Calculated properties

Within MACE-MPA-0 (machine-learned potential), MgCdZn2O4 (magnesium cadmium zinc oxide) (P3m1, trigonal) is found to have a cell volume per atom of 13.4 A^3/atom.

Within Tersoff (force field), GeSi7 (R3m, rhombohedral) (+2% biaxial strain parallel to (0001), zero out-of-plane strain) is found to have a strain energy per atom of 11.44 meV atom⁻¹ and a half-trace of the in-plane stress tensor (compression negative) of 4.329 GPa.

cubic SrRuO3 (Pm-3m) was studied in HSE06+D3(BJ)-ATM (remark: doubtful), where its net spin moment equals 0.40 μB per atom. Experiment gives SrRuO3 (orthorhombic distorted perovskite (GdFeO3 type), Pnma) a saturation moment per atom of 0.28 μB (high-field magnetization).

Within DFT (LDA), CSi11 (P3m1, trigonal) is found to have an electronic density of states near the Fermi level (within about 0.4 eV) of 0.080 states/eV per atom.

A two-dimensional crystal of MnBr2 (manganese bromide) (biaxially strained in plane by +1.5%) was studied in MACE-MPA-0 (machine-learned potential), where its strain energy per atom equals 2.688 meV atom⁻¹ and its mean in-plane stress (σxx + σyy)/2 (negative in compression) equals 0.631 N/m.

Within MACE-MPA-0 (machine-learned potential), Co5Pt3SiGe3 (P3m1, trigonal) is found to have a polycrystalline shear modulus in the Voigt-Reuss-Hill approximation of 32.05 GPa, a VRH Young's modulus of 90.95 GPa, a C11 of 272.3 GPa, a C12 of 214.8 GPa, a C13 of 144.2 GPa and a C33 of 198.6 GPa.

Within MEAM (force field), NiCu4 (R-3m) is found to have a bulk modulus B of 151 GPa.

Within PET-OMat-S (machine-learned potential), RuNbP2 (ruthenium niobium phosphide) (P3m1, trigonal) (at p = 6 GPa) (remark: doubtful: it relaxed to a cell whose proportions differ from the given one's by over 8%) is found to have a cell volume per atom of 16.3 A^3/atom.

M'-YTaO4 (P2/c, monoclinic) was studied in DFT-PBE, where its formation energy equals -3.26 eV/atom. In the lab, it shows a formation enthalpy of -2067 kJ/mol (M' monoclinic, powder, 298 K, oxide melt solution calorimetry with literature oxide enthalpies).

Within PET-MAD-S 1.6 (machine-learned potential), Rb2WF4Cl2 (P4/mmm, tetragonal) (remark: doubtful: it relaxed to a cell whose proportions differ from the given one's by over 8%) is found to have a min. optical phonon freq. at Γ (imag. as negative) of 37.54 cm⁻¹.

NaV2O5 (sodium vanadium oxide) (Cmcm, orthorhombic) was studied in r2SCAN0, where its max. atomic spin moment ms equals 0.670 μ_B.

Within PET-OMat-S (machine-learned potential), Sn3C2Ge (P3m1) is found to have a polycrystalline shear modulus in the Voigt-Reuss-Hill approximation of 34.22 GPa, a VRH Young's modulus of 88.96 GPa, a C11 of 113.9 GPa, a C12 of 37.14 GPa, a C13 of 60.32 GPa and a C33 of 133.6 GPa.